| Compound | Symmetry | System | measured | Method | Remark | Result |
|---|---|---|---|---|---|---|
| cubic PbRhNb | F-43m, No. 216 | - | - | DFT (r2SCAN) | doubtful | directionally averaged hole effective mass (harmonic mean) 0.448 m_0 |
| In4As3Sb | P-4m2 | - | - | DFT (r2SCAN) | - | average volume per atom 30 A^3/atom |
| Mn2FeSi | F-43m | - | a = 5.672 Å (polycrystal, 295 K, X-ray diffraction) | DFT (r2SCAN) | not the ground state | mass per unit volume 6.710 g cm⁻³; average nearest-neighbour interatomic distance 2.497 Å; unit-cell edge length a 5.768 Å; ⟨d⟩ from the Si site to its 8 NNs 2.497 Å |
| monoclinic PbSn2SiO8 | C2/m, No. 12 | - | - | DFT (LDA) | - | directionally averaged hole effective mass (harmonic mean) 1.599 m_0 |
| trigonal Ge3C | P-3m1, No. 164 | - | - | DFT (PBEsol) | - | incompressibility 80 GPa |
| MoCu2 | Fd-3m | - | - | hybrid DFT (HSE06) | - | N(E) within ~0.2 eV of EF 0.638 states/eV per atom |
| cubic Ir4YCa | F-43m, No. 216 | +1% (001) biaxial strain | - | OFR2 | - | N(E) within ~0.2 eV of EF 0.884 states/eV per atom; strain energy 2.632 meV atom⁻¹; average in-plane normal stress (+ tensile, − compressive) 2.543 GPa |
| Zn7S2Te5 | R3m | - | - | DFT (r2SCAN) | - | directionally averaged hole effective mass (harmonic mean) 0.294 m_0 |
| cubic Co2MnGe | Fm-3m, No. 225 | under 7.5 GPa | Co2MnGe (Fm-3m) at ambient pressure: ordered moment 3.25 μB (for Mn, XMCD) | hybrid DFT (HSE06) | - | N(E) within ~0.2 eV of EF 0.311 states/eV per atom; spin polarisation near the Fermi level 7.32 %; maximum spin magnetic moment on a single atom 3.560 μB |
| orthorhombic Y4Se3SCl4 | Fmm2, No. 42 | sheared by +0.75% between the [100] and [001] axes | - | r2SCAN+D3(BJ) | - | lowest ω_opt(Γ) (< 0 if imaginary) 62.73 cm-1 |
| tetragonal ordered ZnS0.4Te0.6 | I-4m2, No. 119 | - | - | TASK | - | average electron effective mass 0.18 m_0 |
| HgCu | P-6m2 | - | - | DFT (r2SCAN) | - | formation energy per atom 0.3 eV atom⁻¹ |
| tetragonal ordered CdS0.75Se0.25 | I4/mmm, No. 139 | - | - | hybrid DFT (HSE06) | - | computed bandgap energy 0.8 eV |
| eta-AuSn4 | Ccce | -0.8% biaxial strain in the (010) plane | - | DFT (r2SCAN) | without LO-TO splitting | maximum zone-center phonon frequency (no LO-TO splitting) 139 cm-1 |
| Ta2GaC | R3m | - | - | rev-vdW-DF2 | - | formation energy per atom -0.6 eV atom⁻¹ |
| Ti4AlC2S | P-6m2 | - | - | MACE-MPA-0 (machine-learned potential) | - | average volume per atom 13 A^3/atom |
| orthorhombic LaBrI2 | Cmcm, No. 63 | - | - | r2SCAN+D3(BJ) | - | formation energy per atom -2.2 eV atom⁻¹ |
| CdHgZn2Te4 | P3m1 | - | - | DFT (r2SCAN) | - | formation energy per atom -0.4 eV atom⁻¹ |
| tetragonal NbK2RbO4 | I-42m, No. 121 | - | - | HSE06+BSE | - | ground-state direct-exciton binding energy 1.153 eV; lowest bright exciton energy 4.291 eV; refractive index n at 589 nm with electron-hole interaction 1.724 |
| cubic Ir6MoV | Fm-3m, No. 225 | - | - | DFT (r2SCAN) | - | longitudinal sound speed in the polycrystalline material 5.909 km/s; transverse elastic wave velocity in the polycrystal 3.483 km/s; Debye temperature ΘD from the average sound velocity 474.4 K |
| rhombohedral In2LaCsI6 | R3, No. 146 | - | - | DFT (LDA) | - | lowest ω_opt(Γ) (< 0 if imaginary) 22.91 cm-1 |
| defect chalcopyrite In2CdTe4 | - | - | band gap 1.27 eV (optical absorption) | hybrid DFT (HSE06) | - | computed bandgap energy 1.6 eV |
| trigonal VTiBr6 | P-31m, No. 162 | lattice parameters set to HfVBr6 values | - | r2SCAN+D3(BJ) | - | magnetic moment 0.0 μ_B/atom |
| Mg3ZnSe4 | R-3m | - | - | GW (G0W0 from r2SCAN) | - | computed bandgap energy 2.1 eV |
| tetragonal ordered Zn0.5Cd0.5O | P4/mmm, No. 123 | +1.2% uniaxial deformation along [001] | - | vdW-DF2 | - | lowest ω_opt(Γ) (< 0 if imaginary) -140.2 cm-1 |
| V6IrCo | Pm-3 | - | - | DFT (PBEsol) | - | λ 0.361; electron mean free path at room temperature 4.281 nm |
| trigonal PtHf2Te6 | P-3m1, No. 164 | - | - | SCAN | - | N(E) within ~0.2 eV of EF 0.213 states/eV per atom |
| Ga4PAs2Sb | Amm2 | - | - | DFT (PBEsol) | - | GH 40.34 GPa; Young's modulus (Voigt–Reuss–Hill average) 100.5 GPa; ν_VRH 0.246; hardness (Vickers, empirical estimate) 6.091 GPa; longitudinal sound speed in the polycrystalline material 4.822 km/s; transverse elastic wave velocity in the polycrystal 2.799 km/s |
| Mg7HgO8 | Pmmm | - | - | PET-MAD-S 1.6 (machine-learned potential) | - | average volume per atom 10 A^3/atom |
| tetragonal SnCd2GeN4 | I-4, No. 82 | - | - | DFT (PBEsol) | - | average volume per atom 14 A^3/atom |
| orthorhombic AuZnRbS2 | Cmme, No. 67 | - | - | DFT (PBEsol) | - | computed lowest direct bandgap 1.696 eV |
| cubic NbAlSr2O6 | Fm-3m, No. 225 | - | - | hybrid DFT (HSE06) | - | computed lowest direct bandgap 4.610 eV |